[r²SCANh] orthorhombic BaCa7Ti16O40 (Fmm2, no. 42): V/N = 13 Å³ per atom
[DFT-r2SCAN] tetragonal MgAl (P4/mmm, no. 123): V/N = 19 Å³ per atom
[DFT-PBEsol] ScHfGaGe3 (Amm2): V/N = 17 Å³ per atom
[r²SCAN+rVV10] Sc5Se7 (P-1): V/N = 23 Å³ per atom
[DFT-r2SCAN] cubic samarium zirconate (Fd-3m, no. 227): V/N = 14 Å³ per atom
[DFT-HSE06] LaPa2O6 (Immm): V/N = 14 Å³ per atom
[DFT-HSE06] tetragonal Zn2GaPN4 (I-4, no. 82): V/N = 11 Å³ per atom
[DFT-r2SCAN] TiNiOs (P63/mmc): V/N = 13 Å³ per atom
[r²SCANh] tetragonal HgBeSe2 (I-42d, no. 122): V/N = 22 Å³ per atom
[DFT-r2SCAN] LaCd3As3 (Ama2): V/N = 26 Å³ per atom
[DFT-HSE06] Ba2La2Co4O11 (Pmmm): V/N = 13 Å³ per atom
[DFT-r2SCAN] Gd3MgRu2 (P4/mmm): V/N = 23 Å³ per atom
[r²SCAN+rVV10] LaTe3 (Cmcm): V/N = 32 Å³ per atom
[r²SCAN+U] DyVO3 (Pnma): V/N = 11 Å³ per atom
[r²SCAN+rVV10] hexagonal Lu5NiPb3 (P-62m, no. 189): V/N = 25 Å³ per atom
[DFT-r2SCAN] K3Tl(TeO3)2 (P-3): V/N = 20 Å³ per atom
[r²SCAN+rVV10] Cs2NaCrF6 (R-3m): V/N = 16 Å³ per atom [expt.: volume 17.06 Å³/atom (diffraction)]
[DFT-r2SCAN] cubic Er3Cu3Sb4 (I-43d, no. 220): V/N = 21 Å³ per atom
[DFT-r2SCAN] β-Ta3Ge: V/N = 17 Å³ per atom
[r²SCAN+rVV10] cubic Ga3AlSb4 (P-43m, no. 215): V/N = 29 Å³ per atom
[DFT-r2SCAN] antiperovskite Sr3SnO (Pm-3m): V/N = 27 Å³ per atom
[DFT-r2SCAN] tetragonal Sr2NiNbO6 (I4/m, no. 87): V/N = 12 Å³ per atom
[DFT-r2SCAN] CaSO4 (I41/amd): V/N = 12 Å³ per atom [expt.: CaSO4 (Cmcm): volume 12.71 Å³/atom (diffraction)]
[HSE06+D3] trigonal Mg2Ga2Se2S3 (P-3m1, no. 164): V/N = 21 Å³ per atom
[DFT-PBEsol] face-centered cubic palladium: V/N = 15 Å³ per atom [expt.: volume 14.75 Å³/atom (diffraction)]
[r²SCAN+U] tetragonal gadolinium molybdate: V/N = 17 Å³ per atom [expt.: Gd2Mo3O12 (C2/c): volume 13.74 Å³/atom (300 K, diffraction)]
[DFT-r2SCAN] dolomite-type barium titanium borate: V/N = 12 Å³ per atom [expt.: volume 11.92 Å³/atom (diffraction)]
[DFT-r2SCAN] tetragonal Ba8HfZr7O24 (I4/mmm, no. 139): V/N = 15 Å³ per atom
[DFT-HSE06] monoclinic Ca2TaMoO6 (P21/c, no. 14): V/N = 12 Å³ per atom
[HSEsol] clinopyroxene CaZnGe2O6 (C2/c): V/N = 12 Å³ per atom [expt.: volume 12.01 Å³/atom (298 K, diffraction)]
[DFT-r2SCAN] tetragonal Ti3PdO (I4/mcm, no. 140): V/N = 14 Å³ per atom
[vdW-DF3-opt2] Ga2Te3 (Cc): V/N = 32 Å³ per atom